Calculated properties

Calculations on AuCuHf [I4mm] with r2SCAN (remark: the magnetic order is undecided) yield a net magnetic moment μ of 0.10 μ_B/atom.

Calculations on Au$_7$Y$_3$Si$_4$ [C2/m] with r2SCAN yield a formation energy from the elements of -0.63 eV/atom.

With r2SCAN, we obtain for Fe$_{10}$YSi$_2$ [C2/m] a G of 65 GPa and a Young's modulus E of 168 GPa.

Calculations on HgAgSI [P2$_1$2$_1$2$_1$] with r²SCAN+rVV10 yield a theoretical density of 6.71 g/cm^3, an E$_{compound}$ − E$_{competing}$ phases of -7 meV/atom and an atomisation energy per atom of 2.35 eV/atom. As measured, HgAgSI (high-temperature orthorhombic) has a density of 6.7 g/cm³ (X-ray density).

With r²SCAN+rVV10, we obtain for BeAl2S4 [I-42m] a formation energy from the elements of -1.26 eV/atom.

Calculations on LuNi2O4 [Fd-3m] with r2SCAN yield a theoretical density of 7.56 g/cm^3, an E$_{compound}$ − E$_{competing}$ phases of 160 meV/atom, an atomisation energy per atom of 5.53 eV/atom and a DOS at E$_F$ of 0.53 per eV per atom.

Calculations on BeCd$_3$S$_4$ [I$\bar{4}$2m] (temperature: 300) with HSE06 yield a κ$_L$ along c at 300 K (HSE06, phonon BTE) of 6.99 W/m-K.

With linear response in r²SCAN, we obtain for InHfCu$_2$ [Fm$\bar{3}$m] an electron-phonon coupling strength of 0.30.

With r²SCAN+rVV10, we obtain for ZnBa$_2$Se$_3$ [Pnma] a mean atomic volume of 29.5 A^3/atom.

Calculations on Ti5C3As2 [R-3m] with r2SCAN yield an electrical resistivity due to phonon scattering at 300 K in the direction of highest conductivity (r²SCAN plus any spin-orbit coupling correction) of 50.24 μΩ cm.

With HSE06, we obtain for Fe$_4$CoZnO$_8$ [F$\bar{4}$3m] (remark: without scattering by spins) an a-axis lattice thermal conductivity at 300 K (BTE, HSE06) of 18.89 W/m-K, a BTE-calculated LTC along the b axis at 300 K using HSE06 of 18.89 W/m-K, a κ$_L$ along c at 300 K (HSE06, phonon BTE) of 18.89 W/m-K, a κ$_L$,avg (300 K, isotopically pure, BTE, HSE06) of 19.03 W/m-K and a largest principal value of the lattice thermal conductivity tensor at 300 K (HSE06, phonon BTE) of 18.89 W/m-K.

With Boltzmann equation in r²SCAN+rVV10, we obtain for SnLi$_2$S$_3$ [C2/c] a mean ratio of phonon line width to phonon frequency at 300 K (DFT-BTE, r2SCAN) of 8.11 %.

With strained cells' levels (r²SCAN, without spin-orbit coupling), we obtain for SnPbTe$_2$ [R$\bar{3}$m] an electron deformation potential of 2.9 eV.

Calculations on orthorhombic BaH$_2$ with strained cells' levels (r²SCAN, without spin-orbit coupling) yield a DP constant for holes of 2.1 eV.

Calculations on Ni$_2$FeTi$_3$P$_6$O$_{24}$ [R3] with r²SCAN+U yield a mean atomic volume of 12.0 A^3/atom.

Calculations on In$_2$Hf$_6$N [Fm$\bar{3}$m] with r2SCAN yield a theoretical density of 12.49 g/cm^3, an E$_{compound}$ − E$_{competing}$ phases of 72 meV/atom, an atomisation energy per atom of 5.91 eV/atom and a DOS at E$_F$ of 0.84 per eV per atom.

With r2SCAN, we obtain for Sn$_2$Pd$_2$Nd [P4/nmm] a mean atomic volume of 22.2 A^3/atom.

With r2SCAN, we obtain for In$_2$Ti$_6$H [Fm$\bar{3}$m] a formation energy from the elements of -0.27 eV/atom.

With DD-r²SCANH with spin-orbit coupling, we obtain for Zn$_2$BaO$_3$ [Immm] a calculated bandgap of 4.13 eV.

With r2SCAN, we obtain for CoBa$_3$O$_5$ [P4/ncc] a maximum local magnetic moment of 2.91 μB, a volume magnetization μ$_{0M}$ of 0.00 T and an energy change from FM to the most stable non-FM ordering of -3 meV per magnetic atom.

Calculations on Hf$_2$Sc$_3$Sb$_3$ [P6$_3$/mcm] with r²SCAN+rVV10 yield a formation energy from the elements of -0.84 eV/atom.

Calculations on Fe$_3$V$_3$C [Fd$\bar{3}$m] with r2SCAN yield a theoretical density of 6.90 g/cm^3, an E$_{compound}$ − E$_{competing}$ phases of 98 meV/atom, an atomisation energy per atom of 5.30 eV/atom and a DOS at E$_F$ of 0.72 per eV per atom.

With r²SCAN+rVV10, we obtain for ZrSeS [P3m1] a lattice thermal conductivity along the a axis at 300 K from the Boltzmann transport equation with r2SCAN of 12.56 W/m-K, a b-axis κ$_l$ at T = 300 K obtained by solving the BTE with the r²SCAN functional of 12.56 W/m-K, a lattice thermal conductivity κ$_L$ in the c direction at 300 K from the phonon BTE with the r2SCAN functional of 3.15 W/m-K, a phonon MFP at 50% of cumulative κ$_L$ at 300 K from the Boltzmann transport equation with r2SCAN of 67.2 nm, a κ$_L$ (avg., isotopically pure, 300 K, r2SCAN-BTE) of 9.61 W/m-K and a four-phonon scattering rate of heat-carrying phonons normalized to their total rate at 300 K (Boltzmann equation, r2SCAN functional) of 7.0 %.

With r²SCANh, we obtain for Ta$_4$Ag$_2$O$_{11}$ [R$\bar{3}$c] a net magnetic moment μ of 0.00 μ_B/atom.

With r2SCAN, we obtain for Ga2AlN3 [Cmc21] a net magnetic moment μ of 0.00 μ_B/atom.

Calculations on FeCd$_2$SbO$_6$ [P2$_1$/c] with r2SCAN yield a formation energy from the elements of -1.51 eV/atom.

With G0W0@r²SCAN, we obtain for Sc$_2$GeI$_2$ [R$\bar{3}$m] a fast impact-ionisation onset E$_{onset}$ (electrons, G0W0) of 3.57 eV, a calculated G0W0 quasiparticle gap used in the ionisation rate calculation of 0.66 eV, an onset energy of fast impact ionization for holes (G0W0) of 3.8 eV and a one-shot GW lifetime of electrons 15 eV above the bottom of the conduction band of 0.41 fs.

Calculations on AlMg$_2$AgSe$_4$ [I$\bar{4}$2m] with an optimally tuned hybrid with spin-orbit coupling yield a calculated bandgap of 3.75 eV.

With r²SCANh, of the electrons alone, at long wavelengths, we obtain for BiNdO$_2$Cl$_2$ [P4mm] a double refraction of 0.121 and an index of refraction of 2.154.

With Boltzmann equation in r²SCAN, we obtain for Zn3TeO6 [C2/c] a fraction of the phonon thermal conductivity carried by interband tunneling at 300 K (r2SCAN BTE) of 29.10 % and a r2SCAN average phonon linewidth-to-frequency ratio at 300 K of 3.4 %.

Calculations on clinopyroxene MgGeO$_3$ [C2/c] with HSE06 yield a calculated bandgap of 4.61 eV. As measured, MgGeO3 (Pbca) has an optical gap of 5.68 eV (polycrystal, 295 K, diffuse reflectance).

With r²SCAN+rVV10, we obtain for AlInCu$_2$Se$_4$ [I$\bar{4}$] a G of 26 GPa and a Young's modulus E of 70 GPa.